{"formula": "orthorhombic Eu2BiSb2", "sg": "No. 71", "case": "uniaxial strain ε = +2% along [010]", "xc": "DFT-r2SCAN", "DOS near EF (about ±0.2 eV) [states/eV per atom]": 1.438, "spin polarization near the Fermi level [%]": 80.39, "maximum local spin moment [μB]": 6.463}
{"formula": "tetragonal Na2SnBrI3", "sg": "No. 107", "xc": "PET-OMat-S (machine-learned potential)", "lowest zone-center optical phonon frequency (negative if imaginary) [cm-1]": -74.08}
{"formula": "rhombohedral indium antimonide", "sg": "No. 166", "xc": "BEEF-vdW", "V/N [Å³/atom]": 30.0, "experiment": "InSb (F-43m): volume 33.98 Å³/atom (diffraction)"}
{"formula": "LaRhTl4Si2", "sg": "P4/mmm", "xc": "DFT (LDA)", "V/N [Å³/atom]": 22.5}
{"formula": "Ga7P2AsSb4", "sg": "R3m", "xc": "DFT-r2SCAN", "V/N [Å³/atom]": 25.5}
{"formula": "Rh2CoPtAl4", "sg": "R-3m", "case": "+1% biaxial strain in the (0001) plane", "xc": "DFT-r2SCAN", "remark": "doubtful", "E(ε) − E(0) [meV/atom]": 3.242, "mean in-plane stress σ∥ (positive = tensile) [GPa]": 3.891}
{"formula": "rhombohedral LiCo2IO6", "sg": "No. 146", "xc": "PET-OMat-S (machine-learned potential)", "lowest zone-center optical phonon frequency (negative if imaginary) [cm-1]": 184.2}
{"formula": "MoZn", "sg": "I4/mmm", "case": "+2% biaxial strain in the (100) plane", "xc": "DFT-HSE06", "computed energy gap [eV]": 0.00}
{"formula": "tetragonal Ta4Nb3", "sg": "No. 139", "xc": "DFT-r2SCAN", "formation energy [eV atom⁻¹]": 0.00}
{"formula": "trigonal CsInBiH", "sg": "No. 156", "xc": "BLYP", "formation energy [eV atom⁻¹]": -0.30}
{"formula": "Sn4PbSe5", "sg": "I4/m", "xc": "PET-OMat-S (machine-learned potential)", "K0 [GPa]": 46}
{"formula": "MgBeSnPbP4", "sg": "Ama2", "xc": "PET-OMAD-S+D3(BJ) (machine-learned potential)", "V/N [Å³/atom]": 21.8}